formula, space group, system, experiment, method, remark, result
hcp Ag, -, "+1% biaxial strain in (0001), no Poisson relaxation", -, GFN1-xTB (tight binding), without LO-TO splitting, highest-frequency Γ mode without LO–TO splitting 156 1/cm
γ-TiAl, P4/mmm, -, -, PBEsol, without LO-TO splitting, highest-frequency Γ mode without LO–TO splitting 309 1/cm
CuAu-ordered GaAlAs2, P-4m2, -0.8% uniaxial strain along [001], -, PBEsol, -, hole effective mass mh* harmonically averaged over directions 0.158 m0; Voigt–Reuss–Hill shear modulus 41.27 GPa; Young's modulus (Voigt–Reuss–Hill average) 103.8 GPa; second-order elastic constant C11 134.1 GPa; second-order elastic constant C12 28.03 GPa
ScAu2Al, Fm-3m, -, -, PBEsol, -, ΔHf -0.74 eV per atom
half-Heusler TiCoSb, F-43m, -, -, GW (G0W0@PBE), -, calculated minimum direct band gap 2.151 eV
half-Heusler HfNiSn, F-43m, -, thermal conductivity = 6.7 W/(m K) (300 K), PET-OMat-S (machine-learned potential), -, "κl,avg (300 K) 16.33 W/(m K); average lattice thermal conductivity of the isotopically pure crystal at 300 K 16.92 W/(m K)"
cubic ReO3, -, -, volume = 13.02 Å³/atom (diffraction), MACE-MPA-0 (machine-learned potential), -, mean atomic volume 13.6 A^3/atom
WVN2, P-6m2, -, -, PBEsol, -, ΔHf -0.90 eV per atom
YScIn2N4, R-3m, -, -, PET-OMAD-S (machine-learned potential), -, K0 176 GPa
B2 RuAl, Pm-3m, at 3 GPa, -, PBEsol, without LO-TO splitting, highest-frequency Γ mode without LO–TO splitting 331 1/cm
AlN, -, -2% (0001) biaxial strain, unstrained AlN (P63mc): band gap = 6.0 eV (direct), r2SCAN+rVV10, -, calculated minimum direct band gap 5.290 eV
OsO2, P42/mnm, at 5 GPa, -, PET-OMAD-S (machine-learned potential), -, Voigt–Reuss–Hill shear modulus 76.82 GPa; Young's modulus (Voigt–Reuss–Hill average) 212.7 GPa; second-order elastic constant C11 321.1 GPa; second-order elastic constant C12 304.3 GPa; second-order elastic constant C13 232.8 GPa; second-order elastic constant C33 655.0 GPa
ordered PtTe0.25S0.75, I-42m, -, -, HSE06@PBE, -, calculated Eg 1.19 eV
hexagonal close-packed Zn, -, at 10 gigapascals, Zn (P63/mmc) at ambient pressure: plasma energy = 10 eV, r2SCAN, -, "density of electronic states g(E) within roughly 0.2 eV on either side of the Fermi level 0.197 states/eV per atom; mean magnitude of the group velocity on the Fermi surface 11.76 10⁵ m/s; orientationally averaged unscreened plasma frequency 8.195 eV; Drude plasma frequency for light polarized in the basal plane 7.398 eV; ħω_p,c 9.593 eV; product of resistivity and electron mean free path, averaged over directions 10.26 10⁻¹⁶ Ω m²"
alpha-NaAlO2, R-3m, -, -, PET-OMAD-S (machine-learned potential), -, "κl,avg (300 K) 18.18 W/(m K); in-plane (⊥ c) lattice thermal conductivity at 300 K 22.10 W/(m K); κL along the c axis at 300 K 10.34 W/(m K); average lattice thermal conductivity of the isotopically pure crystal at 300 K 18.19 W/(m K)"
TiC2, P6/mmm, on the lattice of TiB2, -, LDA, -, calculated Eg 0.00 eV
TiAl3-type TlPd3, -, -, volume = 16.11 Å³/atom (diffraction), PBE, -, mean atomic volume 17.0 A^3/atom
matlockite (PbFCl), -, -, "a = 4.106, c = 7.23 Å (matlockite, 299 K, X-ray diffraction), density = 7.05 g/cm³ (matlockite)", r2SCAN, -, length of lattice vector a 4.107 Å; c lattice constant 7.248 Å; ρ 7.108 g/cm^3; mean nearest-neighbour (NN) spacing 2.719 Å
Mg2GeO4, Fd-3m, -, "highest zone-centre phonon = 777 cm⁻¹ (powder, Raman)", PBEsol, without LO-TO splitting, highest-frequency Γ mode without LO–TO splitting 744 1/cm
Sc3PbC, Pm-3m, -, -, PBEsol, -, density of electronic states g(E) within roughly 0.2 eV on either side of the Fermi level 0.503 states/eV per atom; Voigt–Reuss–Hill shear modulus 82.85 GPa; Young's modulus (Voigt–Reuss–Hill average) 196.8 GPa; second-order elastic constant C11 229.9 GPa; second-order elastic constant C12 42.72 GPa; second-order elastic constant C44 76.38 GPa
CdPbS2, P-4m2, -, -, PET-MAD-S 1.6 (machine-learned potential), -, mean atomic volume 30.1 A^3/atom
ZnTe, -, "+1.6% biaxial strain in (001), no Poisson relaxation", -, Stillinger-Weber (force field), -, strain energy 5.125 meV per atom; average in-plane stress (σxx + σyy)/2 (tensile > 0) 1.789 GPa
RuCoSi2, P4/mmm, -, -, LDA, -, K0 266 GPa
NbMoCN, P3m1, -, -, PBEsol, -, density of electronic states g(E) within roughly 0.2 eV on either side of the Fermi level 0.186 states/eV per atom; mean magnitude of the group velocity on the Fermi surface 3.703 10⁵ m/s; Voigt–Reuss–Hill shear modulus 229.8 GPa; Young's modulus (Voigt–Reuss–Hill average) 565.1 GPa; second-order elastic constant C11 608.5 GPa; second-order elastic constant C12 231.9 GPa